Calculated properties

LDA run on Cu3Sn (Pmmn), P = 9 GPa finished: volume = 13 Å³/atom; vs experiment: Cu3Sn (Pmmn) at ambient pressure: volume = 14.05 Å³/atom (diffraction)
vdW-DF-cx run on Pb3Hg2Se5 (C2/m) finished: volume = 27 Å³/atom